With MACE-MPA-0 (machine-learned potential), we obtain for Rh$_{3}$Si (P4/mmm, tetragonal) a V/N of 13 Å^3/atom.

With DFT-PBEsol, we obtain for MnZn$_{3}$Te$_{4}$ (P$\bar{4}$2m, tetragonal) (biaxially strained by +0.8% in the (110) plane) a V/N of 29 Å^3/atom.

Calculations on CsScBiH (P3m1, trigonal) with hybrid DFT (HSE06) (remark: doubtful) yield a conduction-band effective mass of 2.11 m_e.

Calculations on Al$_{3}$N$_{2}$P (P31m, trigonal) with DFT (r2SCAN) yield a conduction-band effective mass of 0.26 m_e.

Calculations on K$_{3}$ScCl$_{6}$ (R$\bar{3}$, rhombohedral) with hybrid DFT (HSE06) yield a V/N of 31 Å^3/atom.

Calculations on In$_{3}$GaAs$_{4}$ (I$\bar{4}$2m, tetragonal) (same cell size and shape as In$_{3}$GaSb$_{4}$) with DFT (r2SCAN) yield a calculated band gap of 0.0 eV. When unstrained In0.75Ga0.25As (alloy, F-43m) is measured, the band gap is 0.57 eV (12 K, band-to-band photoluminescence peak).

With PET-OMat-S (machine-learned potential), we obtain for Ta$_{4}$Ge$_{3}$Sn (Pm, monoclinic) a min. optical phonon freq. at Γ (imag. as negative) of -80.37 1/cm.

Calculations on CdZn4S5 (R3m) with Stillinger-Weber (force field) yield a bulk modulus B of 79 GPa.

Calculations on InAl$_{3}$Sb$_{2}$P$_{2}$ (P3m1, trigonal) with PET-OMat-S (machine-learned potential) yield a bulk modulus B of 57 GPa.

With optPBE-vdW, we obtain for Al$_{2}$PSb (P$\bar{4}$m2, tetragonal) a V/N of 25 Å^3/atom.

With r2SCAN+D3(BJ), we obtain for Ca$_{2}$SeF$_{2}$ (I4/mmm, tetragonal) an average electronic part of the relative permittivity of 3.961, a n$_{∞}$ (orientational average) of 1.990 and a signed birefringence (n$_{ε}$ − n$_{ω}$) of -0.224.

Calculations on InN (F$\bar{4}$3m, cubic) with vdW-DF-cx yield a V/N of 16 Å^3/atom. In experiments on InN (P63mc), the volume is 15.39 Å³/atom (diffraction).